According to BEEF-vdW, a neutral cobalt-site vacancy (site 6 of 6) in Co3Cu2 (space group Cm) (30-atom simulation cell) has an electronic DOS in a window of about ±0.4 eV centered on the Fermi energy of 1.017 states/eV per atom, a spin polarisation near the Fermi level of -68.51 %, a total spin moment ms of the cell of 27.58 Bohr magnetons and a largest single-site spin moment (m_max) of 1.679 Bohr magnetons.
At the PET-MAD-S 1.6 (machine-learned potential) level, neutral antisite phosphorus on the nitrogen sublattice in AsGa4NP2 (space group Pmm2) (32-atom host supercell, chemical potentials taken from the elemental phases) shows an E_f of -1.0 eV.
According to HSE06, RuSn (space group Cmmm) has an electronic DOS in a window of about ±0.4 eV centered on the Fermi energy of 0.451 states/eV per atom, a spin polarisation near the Fermi level of -41.29 % and a largest single-site spin moment (m_max) of 0.749 Bohr magnetons.
At the r2SCAN level, neutral antisite selenium on the gold sublattice in Au2KNaSe2 (space group Amm2) (24-atom simulation cell) shows a total spin moment ms of the cell of 1 Bohr magnetons and a largest single-site spin moment (m_max) of 0.196 Bohr magnetons.
At the r2SCAN level, a neutral platinum-site vacancy (site 3 of 4) in NbPt9Zn2 (space group P4/mmm) (24-atom simulation cell) shows an electronic DOS in a window of about ±0.4 eV centered on the Fermi energy of 0.628 states/eV per atom.
At the r2SCAN+SOC level, the (11-20) surface of Ti3WRu4 (space group R-3m) (10.8 Å film) shows a work function φ of 4.6 eV.
At the RS-DDH level, a neutral oxygen-site vacancy in BaIn2O4 (space group Fd-3m) (28-atom simulation cell) shows a calculated largest Eg near the Fermi energy of 2.515 eV and a calculated energy gap between occupied and unoccupied states of 2.515 eV. Experimentally, undoped BaIn2O4 (monoclinic, P21/c) has a band gap of 2.8 eV (powder, diffuse reflectance).
At the r2SCAN level, the (11-20) surface of LaIrAs2 (space group R-3m) (4.1 Å film) shows a work function φ of 3.6 eV.
According to HSE06, Al5Co4Ni (space group P4/mmm) has a calculated band gap of 0.0 eV.
According to PET-OMAD-S (machine-learned potential), the (10-10) surface of CaLa2Te3 (space group P-3m1) (3.9 Å film) has a surface energy σ of 0.8 J m-2.
At the v2-sregTM level, the (001) surface of Au2Al (space group I41/amd) (17.1 Å film) shows an electronic DOS in a window of about ±0.2 eV centered on the Fermi energy of 0.283 states/eV per atom.
At the TASK level, Br substituting for I in a sheet of ThNI (25% Br) shows an ionisation energy of 6.2 eV.
At the vdW-DF2 level, AlAsGaSb (space group P1) shows a calculated energy gap between occupied and unoccupied states of 0.179 eV.
At the r2SCAN+D3(BJ) level, BrIO2Y2 (space group P4mm) shows a calculated band gap of 4.0 eV.
According to HSE06, AsRhS (space group P213) has a lattice parameter along the a axis of 5.765 Å, a density ρ of 7.278 g/cc, a mean nearest-neighbor separation of 2.316 Å and an avg. distance from Rh to its 6 NNs of 2.412 Å. Experimentally, AsRhS (pyrite-type derivative) has a density of 7.22 g/cm³ (298 K, X-ray density).
At the HSE06 level, the (100) surface of CaMgSi2P4 (space group I-4) (12.6 Å film) shows a calculated band gap of 1.5 eV.
According to r2SCAN, a neutral fluorine-site vacancy (site 3 of 5) in F5Li3OV (space group P1) (30-atom host supercell, chemical potentials taken from the elemental phases) has an E_f of 5.3 eV.
At the LDA level, a neutral zinc-site vacancy in AlCaCuZn (space group R3m) (32-atom simulation cell) shows an electronic DOS in a window of about ±0.4 eV centered on the Fermi energy of 0.431 states/eV per atom.
At the r2SCAN+SOC level, arsenic on the bismuth site in Ba2Bi (space group I4/mmm) (1-in-10 replacement) shows an electronic DOS in a window of about ±0.4 eV centered on the Fermi energy of 0.519 states/eV per atom.
At the rev-vdW-DF2 level, Sn3GeO6 (space group R3) shows a calculated band gap of 2.6 eV.
According to r2SCAN+rVV10, a neutral arsenic-site vacancy in AsMnOZn (space group P4/nmm) (32-atom simulation cell) has an electronic DOS in a window of about ±0.4 eV centered on the Fermi energy of 0.214 states/eV per atom, a spin polarisation near the Fermi level of 31.78 % and a largest single-site spin moment (m_max) of 4.191 Bohr magnetons.
According to PBEsol, the (0001) surface of Mn3Sn (space group P63/mmc) (4.2 Å film) has a largest single-site spin moment (m_max) of 2.383 Bohr magnetons.
According to TASK, a (11-20) surface slab of HgS3Zn2 (≈8-Å-thick layer with the outermost S substituted by Se, indices in the ordered crystal's lattice basis) has an ionisation energy of 6.1 eV.
According to HSEsol, a (11-20) film of NaAcTe2 (about 9 Å thick ({110} on the underlying cubic axes), with Bi for the outermost Ac) has an electron affinity (EA) of 3.8 eV.